Computed values

HSE06 predicts that β-NaS has a D_calc of 2.048 g/cm3, a mean nearest-neighbor separation of 2.519 Å, a lattice parameter along the a axis of 4.481 Å, a c-axis length of 10.27 Å and an average S nearest-neighbor distance of 2.144 Å. When it is measured, the density is 2.05 g/cm³ (β, Li2O2 type) and a = 4.494, c = 10.228 Å (β, Li2O2 type, X-ray diffraction). r2SCAN predicts that CaLaIrIn (Amm2) has a D_calc of 7.478 g/cm3, a mean nearest-neighbor separation of 2.917 Å, a lattice parameter along the a axis of 3.977 Å, a length of lattice vector b of 4.305 Å, a c-axis length of 12.61 Å and an In-site bond length averaged over the 2 nearest neighbours of 2.797 Å. r2SCAN gives tetragonal SnCaF4 (P4/mmm) a D_calc of 4.353 g/cm3, a mean nearest-neighbor separation of 2.408 Å, a lattice parameter along the a axis of 3.961 Å, a c-axis length of 5.708 Å and a Sn-site bond length averaged over the 8 nearest neighbours of 2.493 Å. PBEsol gives tetragonal CuGaI4 (I-4) a D_calc of 5.001 g/cm3, a mean nearest-neighbor separation of 2.573 Å, a lattice parameter along the a axis of 6.126 Å, a c-axis length of 11.34 Å and a Ga-site bond length averaged over the 4 nearest neighbours of 2.579 Å. In the lab, it shows a = 6.123, c = 11.497 Å (diffraction). r2SCAN predicts that Lu4S2TeSeH4 (C2/m) has a D_calc of 8.676 g/cm3, a mean nearest-neighbor separation of 2.379 Å, a lattice parameter along the a axis of 16.75 Å, a length of lattice vector b of 3.729 Å, a c-axis length of 6.473 Å and a ∠(a, c) of the conventional cell of 112.7 deg. r2SCAN gives rhombohedral AuCuCl6 (R-3) a D_calc of 4.389 g/cm3, a mean nearest-neighbor separation of 2.390 Å, a lattice parameter along the a axis of 6.157 Å, a c-axis length of 16.36 Å and a Cl-site bond length averaged over the 2 nearest neighbours of 2.398 Å. r2SCAN predicts that rhombohedral BaCu3 (R-3m) has a D_calc of 6.382 g/cm3, a mean nearest-neighbor separation of 2.619 Å, a lattice parameter along the a axis of 4.238 Å and a d_avg (Cu site to first-shell neighbours) of 2.548 Å. HSE06 predicts that Ba3ZrSnPbO9 (P3m1) has a D_calc of 7.317 g/cm3, a mean nearest-neighbor separation of 2.247 Å, a lattice parameter along the a axis of 5.926 Å, a c-axis length of 7.262 Å, a mean bond length at the Zr site for 6-fold coordination of 2.082 Å and a mean bond length at the Sn site for 6-fold coordination of 2.062 Å. HSE06 predicts that monoclinic ordered Mg0.25Hg0.75S (C2/m) has a D_calc of 7.194 g/cm3, a mean nearest-neighbor separation of 2.479 Å, a lattice parameter along the a axis of 13.31 Å, a length of lattice vector b of 3.910 Å, a c-axis length of 6.779 Å and a ∠(a, c) of the conventional cell of 99.36 deg. HSE06 gives orthorhombic SrS3 (Aea2) a D_calc of 2.998 g/cm3, a mean nearest-neighbor separation of 2.296 Å, a length of lattice vector b of 8.072 Å, a c-axis length of 7.211 Å and a Sr-site bond length averaged over the 9 nearest neighbours of 3.186 Å. HSE06 predicts that rhombohedral AgNaSn2I6 (R3) has a D_calc of 4.632 g/cm3, a mean nearest-neighbor separation of 3.008 Å, a lattice parameter along the a axis of 8.012 Å, a c-axis length of 21.85 Å and an I-site bond length averaged over the 4 nearest neighbours of 3.204 Å. r2SCAN predicts that tetragonal Sr2SeH2 (I4/mmm) has a D_calc of 4.201 g/cm3, a mean nearest-neighbor separation of 2.624 Å, a lattice parameter along the a axis of 3.965 Å, a c-axis length of 12.88 Å and a Se-site bond length averaged over the 20 nearest neighbours of 3.635 Å. r2SCAN predicts that tetragonal Ge5C (I-4m2) has a D_calc of 5.508 g/cm3, a mean nearest-neighbor separation of 2.270 Å, a lattice parameter along the a axis of 3.748 Å, a c-axis length of 16.10 Å and a C-site bond length averaged over the 4 nearest neighbours of 2.154 Å. r2SCAN predicts that tetragonal ZrGe2CuN (P4/mmm) has a D_calc of 6.689 g/cm3, a mean nearest-neighbor separation of 2.311 Å, a lattice parameter along the a axis of 4.281 Å, a c-axis length of 4.255 Å and a Ge-site bond length averaged over the 2 nearest neighbours of 2.140 Å. r2SCAN predicts that trigonal YAgSe2 (P3m1) has a D_calc of 5.579 g/cm3, a mean nearest-neighbor separation of 2.679 Å, a lattice parameter along the a axis of 4.195 Å, a c-axis length of 6.927 Å and a mean bond length at the Se site for 4-fold coordination of 2.769 Å. Experiment gives YAgSe2 (orthorhombic, AgErSe2 type, P212121) a density of 5.79 g/cm³ (X-ray density). r2SCAN predicts that tetragonal ZrCuAg2 (I-4m2) has a D_calc of 9.059 g/cm3, a mean nearest-neighbor separation of 2.804 Å, a lattice parameter along the a axis of 4.579 Å, a c-axis length of 6.478 Å and a Cu-site bond length averaged over the 12 nearest neighbours of 2.949 Å. r2SCAN predicts that tetragonal V2Ir3Ga (P4/mmm) has a D_calc of 15.09 g/cm3, a mean nearest-neighbor separation of 2.635 Å, a lattice parameter along the a axis of 2.789 Å, a c-axis length of 10.58 Å and a Ga-site bond length averaged over the 12 nearest neighbours of 2.693 Å. r2SCAN predicts that tetragonal Sr5Sb2OTe (P4/mmm) has a D_calc of 4.664 g/cm3, a mean nearest-neighbor separation of 2.966 Å, a lattice parameter along the a axis of 4.937 Å, a c-axis length of 12.05 Å and a d_avg (Sr site to first-shell neighbours) of 3.076 Å. r2SCAN gives rhombohedral BaRh2Si (R-3m) a D_calc of 7.217 g/cm3, a mean nearest-neighbor separation of 2.668 Å, a lattice parameter along the a axis of 4.121 Å and a Rh-site bond length averaged over the 6 nearest neighbours of 2.558 Å. r2SCAN gives orthorhombic Ta2NbHfN4 (Pmm2) a D_calc of 12.95 g/cm3, a mean nearest-neighbor separation of 2.222 Å, a lattice parameter along the a axis of 2.971 Å, a length of lattice vector b of 5.777 Å, a c-axis length of 5.152 Å and a Hf-site bond length averaged over the 6 nearest neighbours of 2.275 Å. r2SCAN predicts that Pb5Ge2Si3 (Imm2) has a D_calc of 7.010 g/cm3, a mean nearest-neighbor separation of 2.650 Å, a lattice parameter along the a axis of 3.828 Å, a length of lattice vector b of 4.088 Å, a c-axis length of 38.31 Å and a Pb-site bond length averaged over the 4 nearest neighbours of 3.047 Å. r2SCAN gives tetragonal V2AgCu (P4mm) a D_calc of 8.135 g/cm3, a mean nearest-neighbor separation of 2.562 Å, a lattice parameter along the a axis of 3.086 Å, a c-axis length of 5.858 Å and an Ag-site bond length averaged over the 14 nearest neighbours of 2.850 Å. r2SCAN predicts that hexagonal Y3RhAl3Sn2 (P-62m) has a D_calc of 5.828 g/cm3, a mean nearest-neighbor separation of 2.794 Å, a lattice parameter along the a axis of 7.221 Å, a c-axis length of 4.341 Å and a Rh-site bond length averaged over the 9 nearest neighbours of 2.744 Å. r2SCAN gives cubic Ra2LaMoO6 (Fm-3m) (ε_biax = -1% in the (001) plane) a D_calc of 8.024 g/cm3, a mean nearest-neighbor separation of 2.217 Å, a min. O–1NN distance of 1.954 Å, a longest O bond length in the first coordination shell of 1.976 Å and a lattice strain perpendicular to the (001) planes of 0.599 %.